Simulation summary

Calculations on Ni9Fe12Ti2Si6 [Fm-3m, No. 225] with GGA-PBE yield a maximum spin magnetic moment on a single atom of 2.040 Bohr magnetons.
Calculations on Ta2SnMnO8 [C2/m, No. 12] (ferromagnetic configuration) with GGA-PBEsol yield a cell volume per atom of 14.4 Å3/atom.
With PET-OMat-S (machine-learned potential), we obtain for a two-dimensional structure of ordered W0.5Mo0.5Se2 (uniaxial strain ε_xx = +0.8%, x ∥ shortest lattice vector) a lowest zone-center optical phonon frequency (negative if imaginary) of 99.30 1/cm.
Calculations on Ge2InGaTe5 [P3m1, No. 156] with rev-vdW-DF2 yield an E_form of -0.15 eV atom⁻¹.
With GGA-PBE, we obtain for ordered In0.5Sc0.5N [P3m1, No. 156] a CBM effective mass of 0.20 m0.
With GGA-PBE, we obtain for Cd2BaPAs [P4mm, No. 99] a cell volume per atom of 30.5 Å3/atom.
Calculations on anti-NiAs-type NbN with r²SCAN yield a cell volume per atom of 10.8 Å3/atom. Experimentally, it has a volume of 10.55 Å³/atom (diffraction).
With GGA-PBE, we obtain for Fe2Pt3Ni [P2/m] (+4.5% shear strain between [001] and [010]) an avg. NN distance r_NN of 2.620 Å, a shortest Ni nearest-neighbour distance of 2.639 Å and a longest Ni–X distance (X = first-shell neighbor) of 2.745 Å.
Calculations on GeHf3O8 [P312, No. 149] with r²SCAN yield a CBM effective mass of 0.68 m0.
With SevenNet-0 (machine-learned potential), we obtain for ZrHfSn2O6 [P4mm, No. 99] an E_form of -2.48 eV atom⁻¹.
Calculations on Zn3Cd5SSe7 [R3m, No. 160] (-3.6% biaxial strain parallel to (0001), zero out-of-plane strain) with Stillinger-Weber (force field) yield an elastic strain energy of 32.13 meV per atom and an average in-plane normal stress (+ tensile, − compressive) of -5.831 GPa.
Calculations on SnC3Si [R3m, No. 160] with DFT-LDA yield a calculated VBM–CBM gap of 0.34 eV.
With GGA-PBE, we obtain for NbTaLi2O6 [R-3, No. 148] a CBM effective mass of 0.63 m0.
Calculations on a sheet of In2AlGaSe2Te2 with HSE06+D3(BJ) yield a calculated VBM–CBM gap of 2.00 eV.
Calculations on rock-salt SnSe [Fm-3m] with PW91 yield a cell volume per atom of 27.7 Å3/atom. Measurements on SnSe (Fm-3m) find a volume of 27.27 Å³/atom (diffraction).
With GGA-PBEsol, we obtain for CrFeNi2P2 [P-62m] (remark: doubtful: it includes the strain energy of another functional's geometry) an E_form of -0.56 eV atom⁻¹.
With LAK, we obtain for BaFe2HfO6 [P4/mmm] a DOS near E_F (about ±0.2 eV) of 0.299 states/eV per atom, a spin polarization around the Fermi energy of -41.52 % and a maximum spin magnetic moment on a single atom of 3.970 Bohr magnetons.
With GGA-PBE, we obtain for Ga2Sc5N7 [C2/m, No. 12] a crystallographic density D_x of 4.947 g cm⁻³, an avg. NN distance r_NN of 2.193 Å, a length of lattice vector a of 10.47 Å, a unit-cell parameter b of 3.160 Å, a unit-cell parameter c of 9.437 Å and a cell angle beta (conventional cell) of 96.16 °.
Calculations on Sn5MgO6 [Pm, No. 6] (external pressure of 2.5 GPa) with HSE06@PBE yield a calculated smallest direct gap of 1.639 eV.
Calculations on WNbCN [Pmm2, No. 25] (-4.5% biaxial strain parallel to (010), zero out-of-plane strain) with r²SCAN yield a calculated VBM–CBM gap of 0.00 eV.
With r²SCAN, we obtain for YSc2N3 [Immm, No. 71] a cell volume per atom of 12.6 Å3/atom.
Calculations on Al2GaInO6 [R3, No. 146] ((0001) in-plane biaxial strain of +1.6%) with r²SCAN (remark: doubtful) yield a hole conductivity effective mass (directional harmonic mean) of 3.211 m0.
With PBE+D3(BJ), we obtain for GaB5N4P2 [Cm] (at 2 GPa) a calculated smallest direct gap of 1.586 eV.
With PET-MAD-S 1.6 (machine-learned potential), we obtain for HgH2 [P42/mnm, No. 136] an incompressibility of 6 GPa.